Calculated properties

TiVGe (space group I4/mmm), -0.5% uniaxial strain along [100]
functional: MACE-MPA-0 (machine-learned potential)
average volume per atom: 15.1 Å^3/atom

MgMnPd4Au2N2 (space group I4/mmm)
functional: HISS
remark: not the ground state
average volume per atom: 13.9 Å^3/atom

tetragonal Cs₂SnCl₂Br₂ (space group I4/mmm)
functional: SevenNet-0 (machine-learned potential)
average volume per atom: 41.3 Å^3/atom

monoclinic TiV₅ (space group P2/m)
functional: r²SCAN
average volume per atom: 13.9 Å^3/atom

rhombohedral MgInAlO₄ (space group R3m), +2% uniaxial strain along [0001]
functional: r²SCAN
average volume per atom: 11.2 Å^3/atom

rhombohedral RbCl₃ (space group R3̄m)
functional: GGA-PBEsol
average volume per atom: 42.6 Å^3/atom

orthorhombic VMo (space group Cmm2)
functional: GGA-PBEsol
average volume per atom: 14.1 Å^3/atom

monoclinic nickel tungstate (space group P2/c)
functional: HSE
remark: not the ground state
average volume per atom: 10.7 Å^3/atom
lab value: volume 10.65 Å³/atom (diffraction)